With HSE, we obtain for Mg2RuH6 (Fm-3m) a V/N of 8 Å3/atom. With r²SCAN+SOC, we obtain for CaRh3Sn2 (P6/mmm, #191) a V/N of 20 Å3/atom. With HSE06+D3, we obtain for C8H7BrO2 (P-1, #2) a V/N of 11 Å3/atom. Experimentally, it has a volume of 10.70 Å³/atom (173 K, diffraction). Calculations on C2H6Zn (P21/c, #14) (under 4 GPa pressure) with PBEsol+D3(BJ) yield a V/N of 7 Å3/atom. With HISS, we obtain for Y3Hg4Al2 (C2/m, #12) a V/N of 23 Å3/atom. Calculations on ZnCd3S4 (P-43m) with r²SCAN yield a V/N of 24 Å3/atom. Calculations on Hg3ZnS2Te2 (P3m1, #156) (-1.2% isotropic strain within the (0001) plane) with Stillinger-Weber (force field) yield a V/N of 27 Å3/atom. With GGA-PBEsol, we obtain for PbCdSn4S6 (P2/m, #10) (under 4 GPa pressure) a V/N of 22 Å3/atom.